{"compound": "rhombohedral Hf4Zr3N7", "space_group": "R-3m, #166", "method": "PBEsol", "ΔHf [eV/atom]": -1.98}
{"compound": "tetragonal YSc2InN4", "space_group": "I-4m2, #119", "system": "-3% axial strain in the [110] direction", "method": "PBEsol", "avg. transverse strain εT [%]": 0.686}
{"compound": "hcp Tm", "space_group": "P63/mmc, #194", "system": "-3% axial strain in the [11-20] direction", "method": "PBEsol", "average electron speed at the Fermi level [10⁵ m/s]": 0.444, "spin polarization around the Fermi energy [%]": -89.01, "largest local spin magnetic moment μ_spin [Bohr magnetons]": 1.205, "uniaxial tensile stress (negative in compression) [GPa]": -1.106, "measured": "unstrained Tm (hexagonal, P63/mmc): ordered moment 7 μB (for Tm, neutron diffraction)"}
{"compound": "rock-salt HfN", "space_group": "Fm-3m", "method": "revPBE", "volume per atom [Å^3/atom]": 11.8, "measured": "volume 11.53 Å³/atom (diffraction)"}